DFT results

According to PBE, wulfenite (PbMoO4) in I41/a has an average volume per atom of 16 A^3/atom. In experiments on PbMoO4 (I41/a), the volume is 14.90 Å³/atom (diffraction). At the HSE06 level, monoclinic LaPO4 shows an average volume per atom of 13 A^3/atom. Experiment gives it a volume of 12.66 Å³/atom (diffraction). According to vdW-DF3-opt2, L12 Mn3Ir in Pm-3m, cubic has an average volume per atom of 12 A^3/atom. At the MS2 level, Tl2SeO4 in Pnma (remark: it relaxed far from the starting structure) shows an average volume per atom of 19 A^3/atom. As measured, Tl2SeO4 (Pnma) has a volume of 18.91 Å³/atom (diffraction). At the B3LYP level, RbBa2P5O15 in Pc, monoclinic shows an average volume per atom of 16 A^3/atom. In experiments on it, the volume is 14.94 Å³/atom (173 K, diffraction). At the r²SCAN+rVV10 level, delta-AuSn in P63/mmc shows an average volume per atom of 23 A^3/atom. Experimentally, it has a volume of 22.35 Å³/atom (diffraction). According to r²SCAN0, BaB6 in Pm-3m has an average volume per atom of 11 A^3/atom. In experiments on it, the volume is 11.11 Å³/atom (diffraction). At the B3LYP level, cubic perovskite LiBaF3 shows an average volume per atom of 13 A^3/atom. At the revPBE level, CeRhIn5 in P4/mmm, tetragonal shows an average volume per atom of 25 A^3/atom. According to MACE-MPA-0 (a learned potential that was trained on PBE), at its own relaxed structure and not DFT's, D023 HfAl3 has an average volume per atom of 17 A^3/atom. At the vdW-DF-cx level, hawleyite (CdS) shows an average volume per atom of 25 A^3/atom. Experimentally, it has a volume of 24.81 Å³/atom (diffraction). At the r²SCAN+D4 level, Heusler Co2TiSn in Fm-3m shows an average volume per atom of 14 A^3/atom. In experiments on it, the volume is 14.02 Å³/atom (diffraction). At the HSE06 level, thio-LISICON Li4GeS4 shows an average volume per atom of 19 A^3/atom. As measured, it has a volume of 18.59 Å³/atom (diffraction). According to r²SCAN+rVV10, Nb5Si3 in I4/mcm, tetragonal has an average volume per atom of 16 A^3/atom. Measurements on it find a volume of 16.03 Å³/atom (diffraction). At the LAK level, bcc V shows an average volume per atom of 15 A^3/atom. As measured, it has a volume of 13.85 Å³/atom (diffraction). According to BEEF-vdW, matlockite-type BiOBr has an average volume per atom of 24 A^3/atom. As measured, BiOBr (P4/nmm) has a volume of 20.64 Å³/atom (diffraction). According to MS2, tetragonal CsAuBr3 perovskite has an average volume per atom of 35 A^3/atom. At the optB88-vdW level, β-CdTeO3 shows an average volume per atom of 15 A^3/atom. In the lab, CdTeO3 (Pnma) shows a volume of 14.95 Å³/atom (293 K, diffraction). According to r²SCAN+D4, NaAsS2 in P21/c, monoclinic has an average volume per atom of 23 A^3/atom. When it is measured, the volume is 23.13 Å³/atom (diffraction). According to r2SCAN, MgAgAs-type ErPdSb has an average volume per atom of 23 A^3/atom. At the revPBE+D3 level, rock-salt PrAs shows an average volume per atom of 27 A^3/atom. Experiment gives it a volume of 26.96 Å³/atom (diffraction). According to revPBE+D3, kagome Fe3Sn2 in R-3m, rhombohedral has an average volume per atom of 15 A^3/atom. According to r2SCAN, LiZnN in F-43m, cubic has an average volume per atom of 10 A^3/atom. Measurements on it find a volume of 9.67 Å³/atom (diffraction). According to HSEsol, LuNiSi3 in Cmmm, orthorhombic has an average volume per atom of 15 A^3/atom. According to rVV10, antifluorite Na2Te has an average volume per atom of 32 A^3/atom. As measured, it has a volume of 32.42 Å³/atom (diffraction). According to HSEsol, Pb2NbO2(SeO3)2Cl in P21, monoclinic has an average volume per atom of 16 A^3/atom. In experiments on it, the volume is 16.40 Å³/atom (293 K, diffraction). At the PBE level, Ba2B10O17 in P-1, triclinic (remark: it relaxed far from the starting structure) shows an average volume per atom of 11 A^3/atom. Measurements on it find a volume of 10.64 Å³/atom (296 K, diffraction). According to SCAN, brucite Mg(OH)2 in P-3m1, trigonal has an average volume per atom of 8 A^3/atom. As measured, it has a volume of 8.15 Å³/atom (diffraction). At the rVV10 level, full-Heusler Ru2VSi shows an average volume per atom of 13 A^3/atom. At the PBEsol level, monoclinic CuF2 in P21/c shows an average volume per atom of 12 A^3/atom. In experiments on it, the volume is 11.45 Å³/atom (diffraction). According to r²SCAN+D4, AuI in P42/ncm, tetragonal has an average volume per atom of 33 A^3/atom. In experiments on it, the volume is 32.48 Å³/atom (diffraction). At the optB88-vdW level, Na3Li(SO4)2·6H2O in R3c, rhombohedral shows an average volume per atom of 10 A^3/atom.